Simulation summary

- CuGe₂O₅ (No. 62), temperature: 300: Boltzmann equation in r²SCAN (remark: without scattering by spins) isotropic average of the lattice thermal conductivity tensor at 300 K (Boltzmann transport, r2SCAN meta-GGA) 4.58 W m-1 K-1, minimum over directions of the r2SCAN lattice thermal conductivity (LTC) at 300 K 1.74 W m-1 K-1, κph anisotropy (most conductive over least conductive direction) at T = 300 K in r2SCAN 4.9
- ordered Ga₀.₅Al₀.₅F₃ (No. 148), temperature: 300: Boltzmann equation in r²SCAN isotropic average of the lattice thermal conductivity tensor at 300 K (Boltzmann transport, r2SCAN meta-GGA) 12.39 W m-1 K-1, minimum over directions of the r2SCAN lattice thermal conductivity (LTC) at 300 K 10.9 W m-1 K-1, κph anisotropy ratio (max/min, 300 K, r2SCAN-BTE) 1.41, average frequency-normalised phonon linewidth at 300 K (Boltzmann transport, r2SCAN) 1.45 %, off-diagonal share of the lattice thermal conductivity at 300 K from r2SCAN Boltzmann transport 2.91 %
- α-PbO2-type germanium dioxide, temperature: 300, grain: 20: Boltzmann equation in r²SCAN isotropic average of the lattice thermal conductivity tensor at 300 K (Boltzmann transport, r2SCAN meta-GGA) 28.92 W m-1 K-1, worst-direction phonon thermal conductivity kph at 300 K (Boltzmann transport, r2SCAN) 25.15 W m-1 K-1, κph anisotropy ratio (max/min, 300 K, r2SCAN-BTE) 1.24, average frequency-normalised phonon linewidth at 300 K (Boltzmann transport, r2SCAN) 0.86 %, off-diagonal share of the lattice thermal conductivity at 300 K from r2SCAN Boltzmann transport 1.42 %, r2SCAN orientationally averaged lattice thermal conductivity κ_lat for 20 nm grains at 300 K 9.1 W m-1 K-1; vs experiment: GeO2 (P42/mnm): thermal conductivity 52.9 W/(m K) (film, 1100 nm, along c, 300 K, time-domain thermoreflectance)
- AuInSiTe₄ (No. 82), temperature: 300: Boltzmann equation in r²SCAN isotropic average of the lattice thermal conductivity tensor at 300 K (Boltzmann transport, r2SCAN meta-GGA) 0.89 W m-1 K-1, worst-direction phonon thermal conductivity kph at 300 K (Boltzmann transport, r2SCAN) 0.72 W m-1 K-1, κph anisotropy ratio (max/min, 300 K, r2SCAN-BTE) 1.35, average frequency-normalised phonon linewidth at 300 K (Boltzmann transport, r2SCAN) 3.89 %, off-diagonal share of the lattice thermal conductivity at 300 K from r2SCAN Boltzmann transport 7.18 %
- trirutile Al₂TeO₆, temperature: 300: Boltzmann equation in r²SCAN isotropic average of the lattice thermal conductivity tensor at 300 K (Boltzmann transport, r2SCAN meta-GGA) 32.69 W m-1 K-1, worst-direction phonon thermal conductivity kph at 300 K (Boltzmann transport, r2SCAN) 31.03 W m-1 K-1, κph anisotropy ratio (max/min, 300 K, r2SCAN-BTE) 1.16, average frequency-normalised phonon linewidth at 300 K (Boltzmann transport, r2SCAN) 0.61 %, off-diagonal share of the lattice thermal conductivity at 300 K from r2SCAN Boltzmann transport 1.21 %
- rubidium platinum sulfide Rb₄Pt₃S₅ (No. 193), temperature: 300: Boltzmann equation in r²SCAN isotropic average of the lattice thermal conductivity tensor at 300 K (Boltzmann transport, r2SCAN meta-GGA) 0.72 W m-1 K-1, worst-direction phonon thermal conductivity kph at 300 K (Boltzmann transport, r2SCAN) 0.46 W m-1 K-1, κph anisotropy ratio (max/min, 300 K, r2SCAN-BTE) 1.83, mean fractional phonon linewidth ⟨Γ/ω⟩ at T = 300 K from r²SCAN 2.4 %, wave-like tunneling fraction of the lattice thermal conductivity at 300 K calculated with r2SCAN 18 %
- calcium copper platinum oxide CaCuPt₂O₆ (No. 65), temperature: 300: Boltzmann equation in r²SCAN (remark: without scattering by spins) isotropic average of the lattice thermal conductivity tensor at 300 K (Boltzmann transport, r2SCAN meta-GGA) 38.23 W m-1 K-1, worst-direction phonon thermal conductivity kph at 300 K (Boltzmann transport, r2SCAN) 25.65 W m-1 K-1, κph anisotropy ratio (max/min, 300 K, r2SCAN-BTE) 2.22
- In₂Te₄S (No. 2), temperature: 300: Boltzmann equation in r²SCAN+rVV10 isotropic average of the lattice thermal conductivity tensor at 300 K (Boltzmann transport, r2SCAN meta-GGA) 1.46 W m-1 K-1, worst-direction phonon thermal conductivity kph at 300 K (Boltzmann transport, r2SCAN) 0.53 W m-1 K-1, κph anisotropy ratio (max/min, 300 K, r2SCAN-BTE) 5.58, average frequency-normalised phonon linewidth at 300 K (Boltzmann transport, r2SCAN) 2.90 %, off-diagonal share of the lattice thermal conductivity at 300 K from r2SCAN Boltzmann transport 7.00 %
- beryllium silicate (Be₂SiO₄) (No. 148), temperature: 300: Boltzmann equation in r²SCAN isotropic average of the lattice thermal conductivity tensor at 300 K (Boltzmann transport, r2SCAN meta-GGA) 60.57 W m-1 K-1, minimum over directions of the r2SCAN lattice thermal conductivity (LTC) at 300 K 50.3 W m-1 K-1, κph anisotropy ratio (max/min, 300 K, r2SCAN-BTE) 1.61, average frequency-normalised phonon linewidth at 300 K (Boltzmann transport, r2SCAN) 0.31 %, off-diagonal share of the lattice thermal conductivity at 300 K from r2SCAN Boltzmann transport 1.41 %
- CuZn₂Au₃Si₂Te₈ (No. 81), temperature: 300: Boltzmann equation in r²SCAN isotropic average of the lattice thermal conductivity tensor at 300 K (Boltzmann transport, r2SCAN meta-GGA) 0.35 W m-1 K-1, worst-direction phonon thermal conductivity kph at 300 K (Boltzmann transport, r2SCAN) 0.32 W m-1 K-1, κph anisotropy ratio (max/min, 300 K, r2SCAN-BTE) 1.12, average frequency-normalised phonon linewidth at 300 K (Boltzmann transport, r2SCAN) 7.55 %
- MgGa₂Se₂Br₂ (No. 166), temperature: 300: Boltzmann equation in r²SCAN+rVV10 isotropic average of the lattice thermal conductivity tensor at 300 K (Boltzmann transport, r2SCAN meta-GGA) 7.13 W m-1 K-1, worst-direction phonon thermal conductivity kph at 300 K (Boltzmann transport, r2SCAN) 0.69 W m-1 K-1, maximum-to-minimum directional phonon thermal conductivity ratio at 300 K from vdW-corrected r²SCAN 15.0, mode-averaged phonon linewidth normalized by frequency at 300 K in r2SCAN with van der Waals corrections 1.6 %, off-diagonal share of the lattice thermal conductivity at 300 K from r2SCAN Boltzmann transport 1.00 %
- ordered CdSe₀.₅S₀.₅ (No. 122), temperature: 300, grain: 50: Boltzmann equation in r²SCAN isotropic average of the lattice thermal conductivity tensor at 300 K (Boltzmann transport, r2SCAN meta-GGA) 7.60 W m-1 K-1, worst-direction phonon thermal conductivity kph at 300 K (Boltzmann transport, r2SCAN) 7.59 W m-1 K-1, κph anisotropy ratio (max/min, 300 K, r2SCAN-BTE) 1.00, average frequency-normalised phonon linewidth at 300 K (Boltzmann transport, r2SCAN) 2.23 %, off-diagonal share of the lattice thermal conductivity at 300 K from r2SCAN Boltzmann transport 1.71 %, r2SCAN orientationally averaged lattice thermal conductivity κ_lat for 50 nm grains at 300 K 2.2 W m-1 K-1